Simulation summary

crystal  symmetry  case  functional  remark  result  experiment
ordered W0.75Mo0.25Si2  P2/m  -  PBE  -  density of states within about 0.4 eV of the Fermi level 0.127 states/eV per atom  -
Li4Mg8Ga3Ag  Pm-3m  -  revTPSS  -  density of states within about 0.4 eV of the Fermi level 0.224 states/eV per atom; energy of mixing from LiMg2Ag and LiMg2Ga in the Fm-3m structure -16.65 meV/atom  -
A15 V3Si  -  Mn_V, 1 of 24 replaced  r2SCAN+rVV10  -  density of states within about 0.4 eV of the Fermi level 1.113 states/eV per atom  -
Ge2SiC  Cm  Ga_Ge (next to 3 C and 1 Ge), x_Ga = 6.25%  PBE  -  density of states within about 0.4 eV of the Fermi level 0.180 states/eV per atom  -
ordered Ta0.5Nb0.5B  Amm2  Cl_B (site 1 of 2), x_Cl = 12.5%  PBE  -  density of states within about 0.4 eV of the Fermi level 0.389 states/eV per atom  -
CoNiSi4  P4/nmm  -  PBE  -  density of states within about 0.4 eV of the Fermi level 0.214 states/eV per atom  -
MnBi  P63/mmc  (11-20) surface plane, t_film = 6.5 Å  LDA  -  density of states within about 0.4 eV of the Fermi level 0.625 states/eV per atom; spin polarisation near the Fermi level -23.07 %; largest spin moment on one atom 4.249 μB  -
MoRu7  Cmm2  W_Mo, 1 of 4 replaced  PBEsol  -  density of states within about 0.4 eV of the Fermi level 0.806 states/eV per atom  -
Ti2CSn MAX phase  -  Sb_Sn, 1 in every 8, with +1.6% equibiaxial strain parallel to (0001) in the ordered crystal's frame  PBEsol  -  density of states within about 0.4 eV of the Fermi level 0.509 states/eV per atom  -
VOCl  -  sheet  LDA  -  density of states within about 0.4 eV of the Fermi level 0.769 states/eV per atom; spin polarisation near the Fermi level 95.12 %; largest spin moment on one atom 1.841 μB  -
Ti2HfCN2  Imm2  Sn_Ti (site 1 of 2), 1 of 10 replaced  r²SCAN  -  density of states within about 0.4 eV of the Fermi level 0.325 states/eV per atom  -
PbCdTe2  R-3m  neutral Pb_Te, 28-atom simulation cell  PBEsol  -  density of states within about 0.4 eV of the Fermi level 0.259 states/eV per atom  -
C15 ZrV2  -  Sc_Zr, 1 of 8 replaced  PBEsol  -  density of states within about 0.4 eV of the Fermi level 1.901 states/eV per atom  -
Ni3S4  I41/amd  neutral Ni_S, 28-atom simulation cell  r²SCAN  -  density of states within about 0.4 eV of the Fermi level 0.483 states/eV per atom  -
Ti2WMoSi4  Pmm2  -  PBEsol  -  density of states within about 0.4 eV of the Fermi level 0.460 states/eV per atom  -
Au2PbP2  Cmcm  Sn_P, 1 of 12 replaced  r2SCAN+rVV10  -  density of states within about 0.4 eV of the Fermi level 0.317 states/eV per atom  -
ordered Ge0.5Si4.5C  Cm  Al_Si (site 4 of 9), 1 of 18 replaced  r2SCAN+SOC  -  density of states within about 0.4 eV of the Fermi level 0.115 states/eV per atom  -
In  I4/mmm  -  PBE  -  density of states within about 0.4 eV of the Fermi level 0.428 states/eV per atom; Drude plasma energy (mean over directions) 10.79 eV; Drude plasma energy (in the basal plane) 10.94 eV; Drude plasma energy (along c) 10.50 eV; resistivity times mean free path, ρλ (mean over directions) 6.759 10⁻¹⁶ Ω m²; resistivity times mean free path, ρλ (in the basal plane) 6.570 10⁻¹⁶ Ω m²  plasma energy = 10.9 eV (unrestricted Drude plus two-Lorentz fit)
FeCr2S4  I41/amd  -  r²SCAN  -  density of states within about 0.4 eV of the Fermi level 0.356 states/eV per atom; spin polarisation near the Fermi level 96.07 %; largest spin moment on one atom 3.070 μB  FeCr2S4 (Fd-3m): ordered moment = 4.2 μB (powder, for Fe, neutron diffraction)
pyrite CuS2  -  Br_S, 1 of 16 replaced  r²SCAN  -  density of states within about 0.4 eV of the Fermi level 0.463 states/eV per atom  -
Zr3O  P6322  -  PBE  -  density of states within about 0.4 eV of the Fermi level 0.677 states/eV per atom  -
S  P4/mmm  -  r2SCAN+rVV10  -  density of states within about 0.4 eV of the Fermi level 0.471 states/eV per atom  -
Cr3Si-type Mo3Al  -  Ag_Al, 1 of 8 replaced  PBE  -  density of states within about 0.4 eV of the Fermi level 0.479 states/eV per atom  -
Ti2Te2P  -  B_P in a sheet, x_B = 25%  r2SCAN+rVV10  -  density of states within about 0.4 eV of the Fermi level 0.444 states/eV per atom  -
Li3Al2  R-3m  Fe_Al, +1% equibiaxial strain in (0001) ∥ cubic {111}, replacing 1 in every 14  r2SCAN+rVV10  -  density of states within about 0.4 eV of the Fermi level 0.251 states/eV per atom; spin polarisation near the Fermi level -13.40 %; net spin moment of the cell 3.038 μB; largest spin moment on one atom 2.798 μB  -
ordered Ta0.5Nb0.5P  Cm  neutral v_P (site 4 of 6), 36-atom simulation cell  r2SCAN+rVV10  -  density of states within about 0.4 eV of the Fermi level 0.279 states/eV per atom  -
AlB2-type NbB2  -  Zr_Nb, 1 of 8 replaced  LDA  -  density of states within about 0.4 eV of the Fermi level 0.326 states/eV per atom  -
Sc5Si3  P63/mcm  -  r²SCAN  -  density of states within about 0.4 eV of the Fermi level 0.601 states/eV per atom  -
Au5Cd8  I-43m  Ag_Au (13-fold site), 1 of 10 replaced  LDA  doubtful  density of states within about 0.4 eV of the Fermi level 0.211 states/eV per atom  -
Ru2B3  P63/mmc  -  PBE  -  density of states within about 0.4 eV of the Fermi level 0.227 states/eV per atom  -
Ti4C3  R-3m  -  optB88-vdW  -  density of states within about 0.4 eV of the Fermi level 0.616 states/eV per atom  -
Si4Ge3C  P-43m  In_Si, 1 of 16 replaced  AM05  -  density of states within about 0.4 eV of the Fermi level 0.180 states/eV per atom  -